formula  space group  system  observed  functional  remark  result
MgTi2Ga  I-4m2  -  -  MACE-MPA-0 (machine-learned potential)  -  wavenumber of the lowest-lying optical phonon at the Brillouin zone centre (negative if imaginary) 97.07 cm^-1
PtC2O4  P2_1/c  -  -  DFT-PBEsol  -  volume 14 Å³/atom
Sc5PdGe4  P4/mmm  -  -  r2SCAN+SOC  doubtful: it includes the strain energy of another functional's geometry  formation energy per atom -0.7 eV per atom
In5BAs4Sb2  P3m1  -  -  PET-OMAD-S (machine-learned potential)  -  G_VRH 17.10 GPa; VRH Young's modulus 46.22 GPa; stiffness matrix element C11 68.58 GPa; stiffness matrix element C12 44.38 GPa; stiffness matrix element C13 34.68 GPa; stiffness matrix element C33 106.8 GPa
PtSCl2  P-1  -2.4% biaxial strain in the (100) plane  -  rev-vdW-DF2  -  computed band-gap energy 1.7 eV
Ba3Mg3CdAu4  Cm  -  -  DFT (LDA)  -  formation energy per atom -0.6 eV per atom
NbRuCoPt  Pmmm  -1.5% biaxial strain in the (001) plane  -  DFT-HSE06  -  computed band-gap energy 0.0 eV
C28H14Cl2N4  P-1  +2.25% biaxial strain in the (001) plane  unstrained C28H14Cl2N4 (P-1): volume 11.19 Å³/atom (274 K, diffraction)  rVV10  -  volume 11 Å³/atom
portlandite (CaH2O2)  -  -  shear modulus 21.2 GPa (single crystal, Brillouin scattering), Young's modulus 51.4 GPa (single crystal, Brillouin scattering), C11 102 GPa (portlandite, single crystal, Brillouin spectroscopy), C12 32 GPa (portlandite, single crystal, Brillouin spectroscopy), C13 8.4 GPa (portlandite, single crystal, Brillouin spectroscopy)  rVV10  -  G_VRH 23.28 GPa; VRH Young's modulus 58.75 GPa; stiffness matrix element C11 107.2 GPa; stiffness matrix element C12 35.11 GPa; stiffness matrix element C13 15.64 GPa
HgAlNO  Pmma  -  -  MACE-MPA-0 (machine-learned potential)  -  wavenumber of the lowest-lying optical phonon at the Brillouin zone centre (negative if imaginary) 45.06 cm^-1
BaSr3O8  Pmm2  +2.25% shear strain between [001] and [100]  -  DFT-HSE06  -  computed band-gap energy 4.2 eV
Mo2SnS3Se3  P3m1  -  -  r2SCAN+rVV10  -  volume 21 Å³/atom
Mg2Au3Ag4  C2/m  -  -  WC  doubtful: it includes the strain energy of another functional's geometry  formation energy per atom -0.3 eV per atom
C8H18N2O4  C2/m  at 1.5 GPa  -  DFT (LDA)  -  computed min. direct gap 4.708 eV
NbW2S5Se  P3m1  -  -  DFT-HSE06  -  computed band-gap energy 0.0 eV
VOCl  -  two-dimensional (2D) nanosheet  -  DFT-r2SCAN  -  unit-cell parameter a 3.328 Å; b 3.761 Å; mean NN distance 2.103 Å; out-of-plane distance between the outermost atoms 5.234 Å
Cs2Mg2Zn6As3P3  Fmm2  Fmm2 order with 47% unlike pairs  -  WC  doubtful: it includes the strain energy of another functional's geometry  formation energy per atom -0.4 eV per atom
Nb2O5  P-1  at 16 GPa  Nb2O5 (phase not stated) at ambient pressure: electron mass 3 m_e (density-of-states)  DFT (LDA)  -  electron effective mass m* 1.27 m₀
Br  Cmce  -  -  GW (G₀W₀@r2SCAN)  -  computed band-gap energy 2.5 eV
MgScRhPt  F-43m  -  -  DFT-r2SCAN  -  bulk modulus B 143 GPa
YNbSe4  I4_1/a  at 2 GPa  -  HSE12s  -  computed band-gap energy 1.1 eV
Pd2CdAuZn  Cmcm  -  -  HSE12s  -  volume 16 Å³/atom
In4NSb3  I222  -  -  DFT-PBEsol  -  unit-cell parameter a 3.333 Å; b 7.675 Å; length of lattice vector c 14.75 Å; volumetric mass density 7.382 g cm⁻³; mean NN distance 2.518 Å; shortest Sb nearest-neighbour distance 2.928 Å
Sn3GeS4Se4  P2/m  -  -  r2SCAN+D3(BJ)  -  volume 24 Å³/atom
CAsF5N2OTe2  P2_1/c  -  -  SevenNet-0+D3(BJ) (machine-learned potential)  doubtful: it relaxed to a cell whose proportions differ from the given one's by over 8%  wavenumber of the lowest-lying optical phonon at the Brillouin zone centre (negative if imaginary) 16.36 cm^-1
NbW2AlC2  P6_3/mmc  on the lattice of ZrW2AlC2  -  DFT-PBEsol  doubtful: the average over energy may be far from the value at the Fermi level itself, and can even change the other way  electronic density of states near the Fermi level (within about 0.4 eV) 0.530 states/eV per atom
Zr2MgN  Cmcm  -  -  DFT-PBEsol  -  formation energy per atom -1.0 eV per atom
Sr2TaNO3  Immm  -1.5% biaxial strain in the (001) plane  -  DFT-HSE06  -  unit-cell parameter a 3.943 Å; b 3.992 Å; length of lattice vector c 12.77 Å; volumetric mass density 6.909 g cm⁻³; mean NN distance 2.139 Å; shortest N nearest-neighbour distance 1.996 Å
SnGeSi2O8  Pm  on the lattice of TiGeSi2O8  -  evGW0@PBEsol  -  computed min. direct gap 5.644 eV
CaPb2Zr3O9  Cmmm  at 4.5 GPa  -  DFT-r2SCAN  -  electron effective mass m* 0.60 m₀
C7H9NO6S  P-1  at 0.5 GPa  C7H9NO6S (P-1): a = 5.206, b = 7.577, c = 11.837 Å (single crystal, 293 K, single-crystal X-ray diffraction, on the paper's own axes)  r2SCAN+D3(BJ)  -  unit-cell parameter a 5.031 Å; b 7.377 Å; length of lattice vector c 11.76 Å; volumetric mass density 1.802 g cm⁻³; mean NN distance 1.161 Å; shortest S nearest-neighbour distance 1.447 Å
B2 RhGa  Pm-3m  -  -  DFT-r2SCAN  -  bulk modulus B 209 GPa